Q: What does DFT (PBEsol) give for CuGaCl4 (#65) (at 6 gigapascals)?
A: The unit-cell edge length a is 7.735 Å, the lattice constant b is 8.160 Å, the lattice constant c is 3.498 Å, the ρ is 4.138 g/cm^3 and the mean nearest-neighbor separation is 2.340 Å.

Q: What does MACE-MPA-0 (machine-learned potential) give for Fe3Ni3AsP2 (#6)?
A: The formation energy from the elements is -0.4 eV/atom.

Task: estimate the DFT (PBE) result for Pb6O (P-31c) (-2% biaxial strain in the (0001) plane) (remark: doubtful).
Answer: energy difference ΔE with respect to the unstrained lattice 2.401 meV per atom

Task: estimate the DFT (PBEsol) result for CrTiCN (#8) ((001) biaxial strain, ε = -1.2%).
Answer: unit-cell edge length a 5.001 Å, lattice constant b 2.955 Å, lattice constant c 5.067 Å, ρ 5.928 g/cm^3, mean nearest-neighbor separation 2.038 Å and minimum first-shell distance around Ti 2.071 Å

Q: What does HSE06@PBE give for InHgAsS3 (#9) (biaxially strained by +1.5% in the (001) plane, cell otherwise fixed)?
A: The calculated energy gap is 1.6 eV.

Task: estimate the DFT (PBE) result for CuFeSn2O6 (R3).
Answer: lowest q = 0 optical phonon frequency ν_opt (minus sign if imaginary) 68.49 cm-1

Q: What does GW (G0W0@PBE) give for T2-MgAl2C2 (biaxially strained by +2.4% in the (0001) plane, cell otherwise fixed)?
A: The calculated energy gap is 2.2 eV.

Q: What does DFT (PBEsol) give for a sheet of NbMo2ReS8 (+1% biaxial strain in its plane)?
A: The directionally averaged hole effective mass (harmonic mean) is 2.878 m_0, the energy difference ΔE with respect to the unstrained lattice is 2.624 meV per atom and the mean in-plane stress (σxx + σyy)/2 (negative in compression) is 1.632 N/m.

Task: estimate the DFT (PBE) result for HfNb3Si4 (#6) (-1.2% strain applied along the [100] axis).
Answer: V/N 16 A^3/atom

Q: What does DFT (PBE) give for a sheet of CaH2O2?
A: The ionisation energy is 4.9 eV.

Task: estimate the PET-OMAD-S (machine-learned potential) result for cubic LaH2 (remark: without LO-TO splitting).
Answer: highest Γ-point phonon frequency 785 cm-1

Q: What does rSCAN give for ordered Cs0.5Na0.5PbI3 (#123)?
A: The calculated Eg (direct) is 1.512 eV.

Task: estimate the DFT (PBE) result for Sn2CSiO8 (C2) (+1% biaxial strain in the (100) plane).
Answer: V/N 14 A^3/atom

Task: estimate the SevenNet-0 (machine-learned potential) result for Fe2IrNi3B6 (Amm2) (remark: doubtful: it relaxed to a cell whose proportions differ from the given one's by over 8%).
Answer: lowest q = 0 optical phonon frequency ν_opt (minus sign if imaginary) 64.30 cm-1

Task: estimate the PET-OMAD-S (machine-learned potential) result for In2Si2O7 (#227) (at 6 gigapascals).
Answer: V/N 9 A^3/atom
When In2Si2O7 (C2/m) at ambient pressure is measured, the volume is 11.89 Å³/atom (300 K, diffraction).

Q: What does PBE+D3(BJ) give for In2Cu (#123) (at 20 gigapascals)?
A: The V/N is 18 A^3/atom.

Q: What does GW (G0W0@PBE) give for ordered Sc0.5Al0.5N (#123) (biaxially strained by +3% in the (100) plane, cell otherwise fixed)?
A: The calculated Eg (direct) is 1.706 eV.

Task: estimate the DFT (PBEsol) result for ordered Mg0.5Cd0.5SnP2 (#82).
Answer: directionally averaged hole effective mass (harmonic mean) 0.189 m_0

Q: What does optB88-vdW give for CuIrNiAl (#160)?
A: The formation energy from the elements is -0.2 eV/atom.

Q: What does r2SCANh give for La2FeGaO6 (#148) (using the La2FeAlO6 cell parameters)?
A: The largest local magnetic moment (spin contribution) is 3.987 μB.

Task: estimate the DFT (r2SCAN) result for ordered Sn0.5GeSi1.5N4 (#6) ((010) biaxial strain, ε = -2.4%).
Answer: lowest q = 0 optical phonon frequency ν_opt (minus sign if imaginary) 93.11 cm-1, one-third of the trace of the high-frequency dielectric tensor 4.617 and isotropically averaged refractive index n(λ → ∞) 2.149

Q: What does rev-vdW-DF2 give for BP (P-6m2) (+1% biaxial strain in the (0001) plane)?
A: The calculated Eg (direct) is 0.829 eV.
As measured, BP (F-43m) has a smallest direct gap of 4.25 eV (film, photo- and electroreflectance).

Q: What does DFT (PBE) give for double perovskite Ba2NiMoO6 (#225) (at 4 gigapascals)?
A: The V/N is 13 A^3/atom.
In the lab, Ba2NiMoO6 (Fm-3m) at ambient pressure shows a volume of 13.03 Å³/atom (diffraction).

Task: estimate the DFT (PBE) result for Sr2IrVO6 (#87) (biaxially strained by +3% in the (110) plane, cell otherwise fixed) (remark: doubtful: the gap is so narrow that the bands may be crossed or inverted).
Answer: calculated Eg (direct) 0.141 eV